Within HSE06 hybrid DFT, HNTi (F-43m) is found to have a theoretical VBM–CBM gap of 1.28 eV.
Experiment gives Ba2YTaO6 (Fm-3m) a band gap of 4.6 eV (powder, diffuse reflectance). barium yttrium tantalate (C2/m) was studied in HSE06 hybrid DFT, where its theoretical VBM–CBM gap equals 5.08 eV.
AgBi2O6P (P2/m) was studied in HSE06 hybrid DFT, where its theoretical VBM–CBM gap equals 1.20 eV.
AlBeInSe4 (I-4) was studied in DD-r2SCANH, where its theoretical VBM–CBM gap equals 2.98 eV.
In experiments on BaCu2S2 (α, Pnma), the band gap is 2.3 eV. Within TASK, BaCu2S2 (I41/amd) is found to have a theoretical VBM–CBM gap of 2.45 eV.
Measurements on Bi2MgO6 (P42/mnm) find a band gap of 1.8 eV (approximate, n-type conducting). Bi2MgO6 (P-31m) was studied in HSE06 hybrid DFT, where its theoretical VBM–CBM gap equals 2.14 eV.
Hf2Se3Te3Ti (P3m1) (under an applied pressure of 0.5 GPa) was studied in r2SCAN+D3(BJ), where its theoretical VBM–CBM gap equals 0.00 eV.
AlInNi2Pd2Ti2 (P-4m2) was studied in GGA-PBEsol, where its theoretical VBM–CBM gap equals 0.00 eV.
Within HSE06 hybrid DFT, Al2In2PSb3 (R3m) is found to have a theoretical VBM–CBM gap of 0.00 eV.
Within rVV10, P2Se (P21/m) (under biaxial strain of +0.75% in the (001) plane) is found to have a theoretical VBM–CBM gap of 0.00 eV.
Cd5MgS3Se3 (P3m1) was studied in evGW0@PBEsol, where its theoretical VBM–CBM gap equals 1.87 eV.
Within HSE06 hybrid DFT, Fr5HBr4 (I4/m) is found to have a theoretical VBM–CBM gap of 3.54 eV.
Ga3GdO6 (R3) (uniaxial strain ∥ [0001]: -2.4%) was studied in PBEsol+SOC, where its theoretical VBM–CBM gap equals 2.71 eV.
ZrAuCuIn (F-43m) (on the lattice of ZrIrCuIn) was studied in HSE06 hybrid DFT, where its theoretical VBM–CBM gap equals 0.00 eV.
Within AM05, Cd2MgS3 (P-3m1) is found to have a theoretical VBM–CBM gap of 0.86 eV.
CdHg5S2Se4 (P1) (+1% biaxial (001) strain at constant perpendicular cell length) was studied in r2SCAN meta-GGA, where its theoretical VBM–CBM gap equals 0.00 eV.
Within r2SCANh, Fr2MoOI5 (I4mm) (-1.5% uniaxial strain along [110]) (remark: not the ground state) is found to have a theoretical VBM–CBM gap of 1.64 eV.
Within GGA-PBEsol, Sr2P2O7 (C2/m) (+2.25% shear strain between [001] and [010]) is found to have a theoretical VBM–CBM gap of 4.96 eV.
Within HISS, Ca3NbO9Sn2 (P-3m1) (remark: doubtful: a missing or small moment may come from starting with too little spin, or none) is found to have a theoretical VBM–CBM gap of 0.00 eV.
Experimentally, unstrained SiC (33R, R3m) has a band gap of 3.0 eV (4.2 K). 33R-carborundum (+1% biaxial (11-20) strain at constant perpendicular cell length) was studied in HSE06 hybrid DFT, where its theoretical VBM–CBM gap equals 2.80 eV.
Experimentally, CsMgI3 (P63/mmc) has a band gap of 4.8 eV (CsNiCl3 type, approximate value). Within GGA-PBEsol, cesium magnesium triiodide (P63/mmc) is found to have a theoretical VBM–CBM gap of 3.03 eV.
S5TeZr3 (P3m1) (uniaxial strain ∥ [11-20]: +1.5%) was studied in LDA+SOC, where its theoretical VBM–CBM gap equals 0.00 eV.
CaNiSn (P4/nmm) (fixed CaNiGe cell) was studied in HSE06 hybrid DFT, where its theoretical VBM–CBM gap equals 0.00 eV.
Within HSE06 hybrid DFT, La3S6Y (P3m1) (under biaxial strain of -0.5% in the (11-20) plane) is found to have a theoretical VBM–CBM gap of 3.04 eV.
Within r2SCAN meta-GGA, ordered Rb2Se0.5S2.5 (Cm) is found to have a theoretical VBM–CBM gap of 1.48 eV.
As2CsMg2Rb (P4mm) was studied in DD-r2SCANH, where its theoretical VBM–CBM gap equals 2.21 eV.
IrPt2 (I4/mmm) was studied in MS0, where its theoretical VBM–CBM gap equals 0.00 eV.
Within r2SCAN meta-GGA, LaRh2Zn4 (I4/mmm) is found to have a theoretical VBM–CBM gap of 0.00 eV.
In2Al5Sb7 (R3m) (on the lattice of In2Ga5Sb7) was studied in GW (G₀W₀@r2SCAN), where its theoretical VBM–CBM gap equals 1.33 eV.
Within HSE06 hybrid DFT, C6NbZr5 (P-3m1) (fixed NbTi5C6 cell) is found to have a theoretical VBM–CBM gap of 0.00 eV.
LiKSSe4 (I-4) was studied in HSE06 hybrid DFT, where its theoretical VBM–CBM gap equals 1.81 eV.
As measured, unstrained ZnS (sphalerite, F-43m) has a band gap of 3.54 eV (298 K). zinc-blende ZnS (under biaxial strain of -2% in the (110) plane) was studied in LDA+U, where its theoretical VBM–CBM gap equals 2.82 eV.